Simulation summary

compound; symmetry; case; functional; result; observed
CuPt-ordered GaAlAs2; R3m; Sb substituting for As (next to 1 Al and 3 Ga), 1 in 14; GGA-PBEsol; "lattice constant a 4.043 Å; unit cell dimension c 19.81 Å; average of the 4 shortest interatomic distances from the doping site 2.605 Å; relative change in volume per atom 1.615 %"; -
titanium(II) sulfide; P-6m2, #187; -; GGA-PBE; "lattice constant a 3.267 Å; unit cell dimension c 3.220 Å"; a = 3.287, c = 3.21 Å (powder)
Ga3AlAs2P2; P1, #1; -; r²SCAN; "lattice constant a 3.935 Å; b-axis length 6.812 Å; unit cell dimension c 6.814 Å"; -
GeSSe; -; freestanding sheet; LDA; "lattice constant a 3.446 Å; mean nearest-neighbour distance 2.446 Å; thickness excluding van der Waals radii 2.896 Å; average distance d_avg from Se to the 3 nearest atoms 2.510 Å"; -